First-principles data

DFT-r2SCAN gives BaCaPb in Pnma (P = 2 GPa) a V/N of 36.5 Å3/atom.
SevenNet-0 (machine-learned potential) gives IrCo$_{3}$Si$_{8}$ in Cmmm a V/N of 13.6 Å3/atom.
DFT-r2SCAN predicts that Mg$_{3}$Hg$_{4}$Se$_{2}$Te$_{5}$ in R3m (uniaxial strain ε = +0.8% along [0001]) has a V/N of 32.7 Å3/atom.
rev-vdW-DF2 predicts that In$_{4}$Ga$_{2}$Te$_{3}$Se$_{3}$ in P3m1 (P = 4 GPa) has a V/N of 27.9 Å3/atom.
DFT-PBEsol gives inverse perovskite Sc$_{3}$InN ((111) plane strained biaxially by +1.2%) a V/N of 17.6 Å3/atom. When unstrained Sc3InN (Pm-3m) is measured, the volume is 17.60 Å³/atom (diffraction).
DFT-r2SCAN gives TiVB$_{2}$ in Pmc2$_{1}$ a V/N of 9.8 Å3/atom.
DFT-r2SCAN gives Ba2HfNbO6 in Fm-3m, No. 225 (+1% equibiaxial strain in (111)) a V/N of 14.3 Å3/atom.
PET-OMAD-S (machine-learned potential) predicts that MgCu$_{2}$SnS$_{4}$ in I$\bar{4}$2m has a V/N of 20.2 Å3/atom.
HSE12 predicts that CsNaInBi in R3m has a V/N of 42.3 Å3/atom.
optB88-vdW gives LiAlTiSe$_{4}$ in I$\bar{4}$ a V/N of 26.0 Å3/atom.
DFT-r2SCAN predicts that indium antimonide-I ((110) plane strained biaxially by +1.6%) has a V/N of 36.0 Å3/atom. Experimentally, unstrained InSb (F-43m) has a volume of 33.98 Å³/atom (diffraction).
DFT-r2SCAN predicts that CaNi$_{3}$Si$_{2}$ in P6/mmm ((10$\bar{1}$0) plane strained biaxially by +1%) has a V/N of 14.0 Å3/atom.
N12-SX gives TaP (tantalum phosphide) in Fm$\bar{3}$m a V/N of 15.9 Å3/atom.
DFT-PBEsol predicts that Nb7Ni6 in R-3m has a V/N of 14.0 Å3/atom.
r2SCAN+D3(BJ) gives C20H17N3O3 in P1 a V/N of 9.5 Å3/atom. In the lab, it shows a volume of 10.45 Å³/atom (293 K, diffraction).
mBEEF gives Sc$_{4}$In$_{3}$N$_{7}$ in I4/mmm (P = 12 GPa) a V/N of 11.4 Å3/atom.
DFT-r2SCAN predicts that Sc$_{2}$AgLi in Cmcm has a V/N of 20.2 Å3/atom.
DFT-PBEsol gives ordered Mg$_{0.25}$Cd$_{0.375}$Hg$_{0.375}$Se$_{0.25}$Te$_{0.75}$ in P1 a V/N of 32.6 Å3/atom.
DFT-PBEsol gives gamma′-tetracobalt nitride (uniaxial strain ε = -1% along [001]) a V/N of 9.8 Å3/atom.
MACE-MPA-0 (machine-learned potential) gives BaYPdNiO$_{5}$ in P4mm a V/N of 13.6 Å3/atom.
DFT-HSE06 predicts that GaAl$_{4}$N$_{2}$As$_{3}$ in I$\bar{4}$m2 has a V/N of 17.1 Å3/atom.
SevenNet-0 (machine-learned potential) gives Au$_{2}$InBi$_{2}$ in P2$_{1}$/m ((100) plane strained biaxially by -0.8%) (remark: doubtful: it relaxed to a cell whose proportions differ from the given one's by over 8%) a V/N of 26.7 Å3/atom.
r2SCAN+D3(BJ) gives 1T-niobium diselenide (uniaxial strain ε = +1.2% along [1$\bar{1}$00]) a V/N of 22.0 Å3/atom. As measured, unstrained NbSe2 (P-6m2) has a volume of 21.56 Å³/atom (diffraction).
MACE-MPA-0 (machine-learned potential) predicts that Rh4NiCu5 in P3m1 has a V/N of 13.0 Å3/atom.